DFT results

Formula & Space group & Theory & Remark & Result & lab value \\
\hline
VFe9Co2Si4 & R-3m & r2SCAN & - & net magnetization 1.17 μB per atom & - \\
(113)-oriented Y$_2$ZnAs$_4$ surface & P-4m2, no. 115 & PBEsol & - & E$_{surf}$ 0.94 J m-2 & - \\
Cu$_3$Al & P6$_3$/mmc, no. 194 & r2SCAN & - & ρ$_{calc}$ 7.49 g/cm3; formation energy ΔE$_{cp}$ relative to the most competing phases -1 meV/atom; cohesive energy (E$_{coh}$) 4.02 eV per atom; N(E$_F$) 0.30 per eV per atom & - \\
orthorhombic GeS & - & r²SCAN+D4 & - & average volume per atom 21.0 Å3/atom & volume = 20.48 Å³/atom (diffraction) \\
TaVO$_5$ & P4/n, no. 85 & r²SCAN+rVV10 & - & shear modulus of elasticity 59 GPa; modulus of elasticity in tension 135 GPa & - \\
ErCl3 & C2/m & r2SCAN & - & bulk modulus B$_0$ 14 GPa & - \\
(101)-oriented SnONH surface & Pnma, no. 62 & r²SCAN+rVV10 & - & E$_{surf}$ 1.39 J m-2 & - \\
(100)-oriented CaHgSi surface & F-43m, no. 216 & r2SCAN & - & E$_{surf}$ 0.59 J m-2 & - \\
BaCa$_2$O$_3$ & P-3m1, no. 164 & Boltzmann equation in r²SCAN & - & wave-like tunneling fraction of the lattice thermal conductivity at room temperature from the Boltzmann transport equation with r2SCAN 7.40 %; ratio of maximum to minimum directional lattice thermal conductivity at room temperature from the Boltzmann transport equation with the r2SCAN functional 1.32; smallest eigenvalue of the κ$_L$ tensor at room temperature (r2SCAN-BTE) 3.28 W m⁻¹ K⁻¹; average relative linewidth ⟨Γ/ω⟩ at room temperature from the r2SCAN phonon Boltzmann equation 3.46 %; κ$_l$,avg at room temperature (r²SCAN) 4 W m⁻¹ K⁻¹ & - \\
Ni$_2$ZnAl & Fm-3m, no. 225 & r2SCAN & - & average volume per atom 11.6 Å3/atom & - \\
Ba$_3$LaZr$_2$Ti$_2$N$_8$ & Pm, no. 6 & r²SCAN+rVV10, from the optical spectrum & - & Drude plasma frequency 1.57 eV & - \\
LuNiO$_3$ & P2$_1$/c, no. 14 & Boltzmann equation in r²SCAN+U & without scattering by spins & lattice thermal conductivity anisotropy κ$_{max}$/κ$_{min}$ at room temperature (r2SCAN+U, BTE) 1.17; r2SCAN+U BTE phonon thermal conductivity κ$_{ph}$ in the direction of poorest heat conduction at room temperature 5.83 W m⁻¹ K⁻¹; r2SCAN+U direction-averaged lattice thermal conductivity κ$_L$ at room temperature 6.28 W m⁻¹ K⁻¹ & - \\